Simulation summary

| Compound | Symmetry | System | Functional | Remark | Result | experiment |
|---|---|---|---|---|---|---|
| cubic CHfN3Ti3 | No. 221 | - | HSE03 | - | Poisson's ratio (Hill average) 0.224; longitudinal speed of sound in a polycrystal 8.489 km/s; transverse speed of sound in a polycrystal 5.064 km/s; elastic Debye temperature 771.4 K | - |
| ScS | P63/mmc | - | optB88-vdW | without LO-TO splitting | highest zone-center phonon 305 cm⁻¹ | - |
| EuGe2-type BaSi2 | - | - | r2SCAN meta-GGA | - | volume 25.6 Å³ per atom | volume = 25.20 Å³/atom (diffraction) |
| KNaHfF6 | P312 | - | HSE06 hybrid DFT | - | electron effective mass 0.62 electron masses | - |
| rhombohedral CaPY2 | No. 166 | - | r2SCAN meta-GGA | - | resistivity from phonons at 300 K (in the basal plane) 46.00 μΩ cm; resistivity from phonons at 300 K (along c) 128.2 μΩ cm; electron-phonon coupling constant λ 0.273; electrons' mean free path at 300 K 5.035 nm | - |
| monoclinic CdSeSn2Te2 | No. 5 | at the lattice parameters of PbSn2Te2Se | r2SCAN+SOC | - | density of states within about 0.4 eV of the Fermi level 0.101 states/eV per atom | - |
| orthorhombic SSe2Y2 | No. 71 | (100) biaxial strain, ε = -3% | PET-OMAD-S (machine-learned potential) | - | energy relative to the unstrained cell 20.02 meV/atom; mean in-plane stress, positive in tension -4.292 GPa | - |
| LaSrMg4 | F-43m | - | r2SCAN meta-GGA | - | volume 29.7 Å³ per atom | - |
| tetragonal BPSi2 | No. 122 | - | v2-sregTM | doubtful | electron effective mass 0.30 electron masses | - |
| hexagonal Mo3PtRh2 | No. 187 | - | MACE-MPA-0 (machine-learned potential) | - | bulk modulus 265 GPa | - |
| trigonal LaSc | No. 164 | - | DFT (PBEsol) | - | density of states within about 0.2 eV of the Fermi level 1.664 states/eV per atom; mean Fermi velocity 2.075 10⁵ m/s; Drude plasma energy (mean over directions) 3.519 eV; Drude plasma energy (in the basal plane) 3.594 eV; Drude plasma energy (along c) 3.366 eV; resistivity times mean free path, ρλ (mean over directions) 12.55 10⁻¹⁶ Ω m² | - |
| tetragonal AuNb2Pt | No. 123 | at the lattice parameters of Nb2PtNi | r2SCAN meta-GGA | - | phonon-limited resistivity at 300 K 9.3 μΩ cm | - |